Simulation summary

compound  space group  system  measured  method  remark  atomic volume [Å³ per atom]
MoO$_6$Te  Pmm2  at p = 3 GPa  -  PET-OMat-S (machine-learned potential)  -  13.8
I-AuBr  I4$_1$/amd  +3% (001) biaxial strain  unstrained AuBr (I41/amd): volume 27.85 Å³/atom (diffraction)  optB88-vdW  -  30.1
B2 AlRu  Pm$\bar{3}$m  [111] axis strained uniaxially by -3%  unstrained AlRu (Pm-3m): volume 13.39 Å³/atom (diffraction)  DFT-LDA  -  12.7
InTe  C2/m  +1.5% (001) biaxial strain  unstrained InTe (Fm-3m): volume 29.22 Å³/atom (diffraction)  PBE+D3  doubtful: it relaxed to a cell whose proportions differ from the given one's by over 8%  33.1
GeSi  Pmma  +2.4% (100) biaxial strain  -  PET-MAD-S 1.6 (machine-learned potential)  -  22.2
BiRuO3  R3c  -  -  GGA-PBEsol  -  11.8
Ge$_2$HfO$_8$Zr  I$\bar{4}$  -2% (001) biaxial strain  -  SevenNet-0 (machine-learned potential)  -  10.5
Al4SbPAs2  Pm  +1.5% uniaxial strain along [001]  -  r2SCAN meta-GGA  -  24.0
Pt2SSe3  P21/m  -  -  vdW-DF-cx  doubtful: it relaxed to a cell whose proportions differ from the given one's by over 8%  20.6
Ba2ZrTiO6  P4/mmm  -  -  GGA-PBEsol  -  13.6
rutile GeO$_2$  P4$_2$/mnm  -  volume 9.22 Å³/atom (diffraction)  WC  -  9.7
kochkarite (PbBi4Te7)  P-3m1  -  -  GFN1-xTB (tight binding)  -  30.3
CuAu-type CuInSe$_2$  -  +2% (001) biaxial strain  unstrained CuInSe2 (I-42d): volume 24.30 Å³/atom (293 K, diffraction)  WC  -  24.4
Ge$_3$Si$_5$  Pmm2  +1.5% (001) biaxial strain  -  GGA-PBEsol  -  21.5
Ba$_2$CdGeO$_5$  Pmm2  -  -  GGA-PBE  -  17.4
FeGeNiSi  P2$_1$  -  -  GGA-PBE  -  11.9